Calculated properties

Within HSE12s, Ag$_{5}$Sn [R32] ((10$\bar{1}$0) plane strained biaxially by +1.2%) (remark: doubtful: the k-mesh, or the interpolation on it, may be too coarse) is found to have a density of states within about 0.2 eV of the Fermi level of 0.235 states/eV per atom.
CdGeAsSb [Cc] (+2% (100) biaxial strain, out-of-plane dimension fixed) was studied in PET-OMat-S (machine-learned potential), where its lowest optical phonon at the zone centre (negative if imaginary) equals 39.68 cm⁻¹.
Within PBEsol, CsNaS [P$\bar{6}$m2] is found to have a volume of 31.3 Å³ per atom. As measured, CsNaS (P4/nmm) has a volume of 30.43 Å³/atom (diffraction).
Within PBEsol, yttrium pentaphosphide [P2$_{1}$/m] (uniaxial strain ε = +1.6% along [010]) is found to have a lowest optical phonon at the zone centre (negative if imaginary) of 103.8 cm⁻¹.
Within PBEsol, CdBe2S2Se [C222] is found to have a hole mass (harmonic mean over directions) of 0.483 m_e, a shear modulus (Hill average) of 43.23 GPa, a Young's modulus (Hill average) of 111.1 GPa, a Poisson's ratio (Hill average) of 0.284 and a longitudinal speed of sound in a polycrystal of 5.610 km/s.
Within HSE06+D3, antimonselite (antimony triselenide) (uniaxial strain ε = +1% along [001]) is found to have a lattice constant a of 12.00 Å, a lattice constant b of 3.956 Å, a lattice constant c of 11.67 Å, a density of 5.762 g/cm³, a mean distance to the nearest neighbour of 2.620 Å and a shortest distance from Sb to its first shell of neighbours of 2.580 Å. In the lab, Sb2Se3 (orthorhombic, Pnma) shows a = 11.775, b = 3.975, c = 11.626 Å (300 K, Pnma setting, powder XRD, on the paper's own axes). In the lab, unstrained Sb2Se3 (Pnma) shows a density of 5.81 g/cm³ (300 K).
Within r2SCAN, RbAsS2 [Cc] (+2% biaxial strain in the (010) plane) is found to have a lattice constant a of 13.39 Å, a lattice constant b of 6.537 Å, a lattice constant c of 6.368 Å, a density of 2.803 g/cm³, a mean distance to the nearest neighbour of 2.482 Å and a shortest distance from Rb to its first shell of neighbours of 3.281 Å.
Within PBEsol, TiLi [P4/nmm] is found to have a density of states within about 0.2 eV of the Fermi level of 0.928 states/eV per atom, a mean Fermi velocity of 2.672 10⁵ m/s, a Drude plasma energy (mean over directions) of 3.862 eV, a Drude plasma energy (in the basal plane) of 3.850 eV, a Drude plasma energy (along c) of 3.885 eV and a resistivity times mean free path, ρλ (mean over directions) of 12.20 10⁻¹⁶ Ω m².
MnFeAl$_{2}$ [Fm$\bar{3}$m] was studied in HSE06, where its net moment equals 1.58 μB per atom. In experiments on MnFeAl2 (alloy, Pm-3m), the saturation moment per atom is 0.4725 μB (5 K, vibrating sample magnetometry).
Ta$_{3}$HfV$_{2}$C$_{6}$ [P4mm] was studied in PBEsol, where its density of states within about 0.4 eV of the Fermi level equals 0.447 states/eV per atom, its shear modulus (Hill average) equals 218.6 GPa, its Young's modulus (Hill average) equals 531.0 GPa, its elastic constant C11 equals 597.0 GPa, its elastic constant C12 equals 222.4 GPa and its elastic constant C13 equals 115.5 GPa.
Within r2SCAN, SrCaAu$_{2}$P$_{2}$ [P$\bar{3}$m1] (remark: without LO-TO splitting) is found to have a top optical phonon of 221 cm⁻¹.
Within SevenNet-0 (machine-learned potential), YInV$_{2}$O$_{8}$ [I$\bar{4}$] is found to have an elastic constant C44 of 29.29 GPa, a Poisson's ratio (Hill average) of 0.377, a longitudinal speed of sound in a polycrystal of 6.078 km/s, a transverse speed of sound in a polycrystal of 2.703 km/s and an elastic Debye temperature of 397.9 K.